Computed values

As2GaIn (P3m1) | r²SCAN | volume 25.6 Å³/atom
perovskite KZnF3 (Pm-3m), +1.2% biaxial strain in the (110) plane | PET-OMat-S (machine-learned potential) | volume 14.3 Å³/atom [lab value: unstrained KZnF3 (Pm-3m): volume = 13.29 Å³/atom (diffraction)]
GeO3Ti (P4mm), at 4 GPa | HSE | volume 12.0 Å³/atom
CClF3 (Cmc21) | r2SCAN+D3(BJ) (remark: doubtful: two programs disagree under rVV10) | volume 16.0 Å³/atom
Ge2H4O2SSe (Pc), at 4 GPa | r2SCAN+D3(BJ)-ATM | volume 12.5 Å³/atom
r-BN, at 6 GPa | optB88-vdW | volume 8.0 Å³/atom [lab value: BN (F-43m) at ambient pressure: volume = 5.91 Å³/atom (diffraction)]
Ge3Se2Sn2Te3 (Imm2) | PET-OMAD-S (machine-learned potential) | volume 26.4 Å³/atom
Cs3KRb2O6 (Imm2), +2.4% biaxial strain in the (001) plane | HSE | volume 25.3 Å³/atom
MnO6RuSr2 (P4/mcc) | CHGNet 0.3.0 (machine-learned potential) | volume 12.5 Å³/atom
AgC2LiN2 (R-3m) | DFT-LDA | volume 12.8 Å³/atom
MgO16P4Sn2Zn (C2/m), +3% biaxial strain in the (001) plane | r²SCAN | volume 12.0 Å³/atom
AlGaNb6 (Pm-3) | GGA-PBEsol | volume 16.9 Å³/atom
AgCu3Ga4Pt8 (Immm), at 2.5 GPa | r²SCAN | volume 14.1 Å³/atom
Co3FePd (P21/m) | r²SCAN | volume 12.0 Å³/atom
C4H8I4Sn (P-421c) | rVV10 | volume 18.4 Å³/atom [lab value: volume = 19.25 Å³/atom (298 K, diffraction)]
S2Se2TiW (P-3m1) | GFN1-xTB (tight binding) (remark: doubtful: it relaxed to a cell whose proportions differ from the given one's by over 8%) | volume 17.6 Å³/atom